First-principles data

K2AlGaSe4 (I-4, tetragonal) / r2SCAN / calculated density: 3.543 g cm⁻³ / nearest-neighbor distance averaged over all atoms: 2.614 angstrom / lattice parameter a: 7.245 angstrom / c-axis lattice parameter: 8.765 angstrom / mean separation ⟨d⟩ between gallium and its 4 closest neighbors: 2.419 angstrom / mean separation ⟨d⟩ between aluminum and its 4 closest neighbors: 2.394 angstrom
LaTeF (P-6m2, hexagonal) / PBEsol / speed of sound (longitudinal, polycrystalline): 4.399 km/s / aggregate shear-wave velocity V_S: 2.453 km/s / Debye temperature from elastic constants: 284.3 K
K2SrGeCl6 (R3) / PBEsol / B_0: 25 GPa
As4SeS3Br4 (Cm) / HSE06+D3 / mean separation ⟨d⟩ between selenium and its 3 closest neighbors: 2.575 angstrom / mean separation ⟨d⟩ between sulfur and its 3 closest neighbors: 2.486 angstrom
TlPbGaCl6 (P3, trigonal) / PET-MAD-S 1.6 (machine-learned potential) / volume: 26.9 A^3/atom
In4GaP5 (I-4, tetragonal), -4.5% uniaxial strain along [100] / PBEsol / lowest optical phonon frequency at Γ (imaginary shown as negative): 75.29 cm⁻¹
VNi2Zn (P4/mmm) / HSE06 / lowest optical phonon frequency at Γ (imaginary shown as negative): 144.5 cm⁻¹
Ta2MnVPt4 (Cmmm, orthorhombic) / PBEsol (remark: without LO-TO splitting) / highest optical phonon frequency at Γ: 257 cm⁻¹
Cd3HgZn2Te6 (P3m1) / GLLB-SC / orientationally averaged effective hole mass (harmonic average): 0.155 m0
RbIn2ClBr2 (I4/mmm, tetragonal), on the lattice of KIn2ClBr2 / r2SCAN / mean clamped-ion dielectric constant: 4.640 / isotropically averaged refractive index n(λ → ∞): 2.154
ZnO (zinc(II) oxide) (R3m, rhombohedral) / PBEsol (remark: without LO-TO splitting) / highest optical phonon frequency at Γ: 539 cm⁻¹ [experimental value: ZnO (P63mc): highest zone-centre phonon = 551.7 cm⁻¹ (single crystal, 10 K, inelastic neutron scattering)]
Cd5S3Te2 (I-4m2, tetragonal), -1.5% uniaxial strain along [001] / r2SCAN / total energy per atom referenced to zero strain: 0.427 meV/atom / uniaxial stress (+ tensile, − compressive): -0.305 GPa
GaAl5N4P2 (P3m1, trigonal) / PBEsol+D3(BJ) (remark: doubtful: it includes the strain energy of another functional's geometry) / E_form: -0.95 eV per atom
Hf3TaP4 (P3m1) / PBEsol+SOC / theoretical band gap E_g: 0.00 eV
AuBO2 (I-42d, tetragonal) / SCAN+rVV10 / mean density of states in a window of roughly ±0.2 eV centred on E_F: 0.402 states/eV per atom
Sn2GeSe2S (Cm, monoclinic) / PBEsol / calculated density: 5.758 g cm⁻³ / nearest-neighbor distance averaged over all atoms: 2.726 angstrom / lattice parameter a: 21.15 angstrom / length of lattice vector b: 4.059 angstrom / c-axis lattice parameter: 7.123 angstrom / angle between the a and c axes of the conventional cell: 109.3 deg
YRuIn5 (P4/mmm, tetragonal) / SCAN / mean density of states in a window of roughly ±0.2 eV centred on E_F: 0.370 states/eV per atom
Ti2SiPTe2 (P-4m2, tetragonal) / r²SCAN+D3(BJ) (remark: without LO-TO splitting) / highest optical phonon frequency at Γ: 393 cm⁻¹
Hf4Te3Se (C2, monoclinic) / r2SCAN / E_form: -0.84 eV per atom
Rh5Cu (P4/mmm, tetragonal), at 12 GPa / PBEsol / volume: 12.7 A^3/atom
wurtzite BeO (P63mc) / LDA / theoretical band gap E_g: 7.65 eV [experimental value: band gap = 10.6 eV (wurtzite)]
Ga3AlN3Sb (Cm, monoclinic), -2.4% biaxial strain in the (001) plane / r2SCAN / mean density of states in a window of roughly ±0.2 eV centred on E_F: 0.043 states/eV per atom / total energy per atom referenced to zero strain: 9.754 meV/atom / mean in-plane stress (negative in compression): -4.587 GPa
LaCo3Pd2 (Cmmm), -3% uniaxial strain along [010] / LDA / magnetic moment per atom: 0.77 μ_B/atom
Cd4SeTe3 (Cmmm, orthorhombic) / HSE06 (remark: without LO-TO splitting) / highest optical phonon frequency at Γ: 128 cm⁻¹
SrIr2As2 (I4/mmm, tetragonal) / rev-vdW-DF2 / mean density of states in a window of roughly ±0.2 eV centred on E_F: 0.422 states/eV per atom / arithmetic mean of the Voigt and Reuss shear moduli: 18.80 GPa / isotropic Young's modulus in the Voigt–Reuss–Hill (VRH) scheme: 52.96 GPa / elastic constant C11: 187.6 GPa / elastic constant C12: 90.19 GPa / elastic constant C13: 63.58 GPa
KNbO3 (potassium niobium oxide) (Amm2, orthorhombic), -1.2% biaxial strain in the (001) plane / DD-RSH-CAM / theoretical smallest valence-to-conduction band gap at the same k-point: 5.511 eV
CaSnF6 (P312, trigonal) / GLLB-SC / theoretical smallest valence-to-conduction band gap at the same k-point: 10.34 eV
Li2AlF6 (P-3m1) / HSE06 / mean density of states in a window of roughly ±0.2 eV centred on E_F: 0.534 states/eV per atom / elastic constant C11: 54.79 GPa / elastic constant C12: 36.08 GPa / elastic constant C13: -0.38 GPa / elastic constant C33: 0.21 GPa / elastic constant C44: -0.43 GPa
BaCaAs2 (P-6m2), +1% uniaxial strain along [1-100] / PET-OMat-S+D3(BJ) (machine-learned potential) (remark: without LO-TO splitting) / highest optical phonon frequency at Γ: 208 cm⁻¹
Ti2TaBi (P4/mmm, tetragonal) / r2SCAN / B_0: 131 GPa
La4SnGe3 (Cm, monoclinic), -1% biaxial strain in the (010) plane / r2SCAN / lowest optical phonon frequency at Γ (imaginary shown as negative): 62.20 cm⁻¹
KNaBaSn (F-43m) / r2SCAN / m_e*: 0.35 m0